First-principles data

When Cs1 F6 Li1 Zr1 (P312) is calculated with HSE, the mean electron effective mass is 0.62 electron masses.
When Ag2 As1 O8 P1 Sr2 (Amm2) is calculated with r²SCAN, the lattice constant a is 7.176 Å, the lattice constant b is 5.983 Å, the lattice constant c is 9.540 Å, the density is 5.066 g/cm³, the mean distance to the nearest neighbour is 1.843 Å and the shortest distance from Ag to its first shell of neighbours is 2.299 Å.
When Al1 N1 (P4₂/mnm) is calculated with HSE, the density is 3.152 g/cm³, the mean distance to the nearest neighbour is 1.862 Å, the lattice constant a is 5.281 Å, the lattice constant c is 3.097 Å and the mean distance from Al to its 4 nearest neighbours is 1.886 Å. In the lab, Al1 N1 (wurtzite, P63mc) shows a density of 3230 kg/m³ (300 K).
When rock-salt ZnO (Fm-3m) is calculated with HSE, the computed band gap is 2.71 eV. Experiment gives ZnO (P63mc) a band gap of 3.37 eV (powder, 10 K, photoluminescence).
When Au1 Hf2 V1 (P4/mmm) is calculated with GGA-PBEsol, the volume is 18.0 Å³ per atom.
We ran PET-OMAD-S (machine-learned potential) on As1 Sb1 Sr4 (Cmcm) and found that its lowest optical phonon at the zone centre (negative if imaginary) is -56.83 cm⁻¹.
We ran vdW-DF3-opt2 on Zr2As (P4/nmm) and found that its density of states within about 0.4 eV of the Fermi level is 0.617 states/eV per atom.
We ran GGA-PBEsol on LuIn2GaN4 (P3m1) and found that its elastic constant C13 is 96.52 GPa, its elastic constant C33 is 237.5 GPa, its elastic constant C44 is 39.79 GPa, its Poisson's ratio (Hill average) is 0.337, its longitudinal speed of sound in a polycrystal is 5.280 km/s and its transverse speed of sound in a polycrystal is 2.619 km/s.
When CsRb4F5 (C2/m) is calculated with r2SCAN50+SOC, the computed band gap is 11.02 eV.
We ran LDA+U on Cu3AlGa2S6 (C2/m) and found that its energy of mixing from CuGaS2 and CuAlS2 in the R-3m structure is 1.289 meV/atom.
When Cd2 S3 Se1 Zn2 (Amm2) is calculated with r²SCAN (remark: without LO-TO splitting), the highest zone-center phonon frequency is 306 cm⁻¹.
When Pb4STe3 (C2/m) (+0.75% uniaxial strain along [010]) is calculated with HSE, the computed band gap is 1.11 eV.
We ran r²SCAN on In1 La1 N1 Sc2 (P4/mmm) and found that its volume is 21.2 Å³ per atom.
When MgIn2SeS3 (P1) (+2.4% uniaxial strain along [100]) is calculated with GGA-PBEsol, the static dielectric constant is 9.0.
When Hf1 N1 Ti1 (P3m1) is calculated with r²SCAN, the density of states within about 0.2 eV of the Fermi level is 0.834 states/eV per atom, the mean Fermi velocity is 2.651 10⁵ m/s, the Drude plasma energy (mean over directions) is 3.912 eV, the Drude plasma energy (in the basal plane) is 3.817 eV, the Drude plasma energy (along c) is 4.096 eV and the resistivity times mean free path, ρλ (mean over directions) is 10.79 10⁻¹⁶ Ω m².
When Cu4 S1 Se1 Te2 (P3m1) (ε_biax = +3% in the (10-10) plane) is calculated with HISS+SOC, the density of states within about 0.2 eV of the Fermi level is 0.550 states/eV per atom.